Computed values

Cu4CdZnSn2S8 [P-42m] by HSE06 → calculated band gap 1.2 eV
NaCu7Ga8O16 [P1] by HSE06 → calculated band gap 1.6 eV
SrTiN2 (strontium titanium nitride) [P4/nmm], start: r²SCAN by GW (G0W0@r2SCAN) → calculated band gap 2.1 eV; vs lab value: band gap = 1.63 eV (polycrystal, optical absorption edge)
samarium aluminate [Pnma] by HSE06 (remark: 4f levels left out) → calculated band gap 6.4 eV
BaNd2O4 (barium neodymium oxide) [Pnma] by HSE06 (remark: 4f levels left out) → calculated band gap 4.5 eV
ZnBeGe2N4 [I-4], start: r²SCAN by GW (G0W0@r2SCAN) → calculated band gap 4.1 eV
CaAs2O6 [P-31m] by r²SCAN → calculated band gap 4.5 eV
InGeSe [R-3m] by HSE06 → calculated band gap 0.8 eV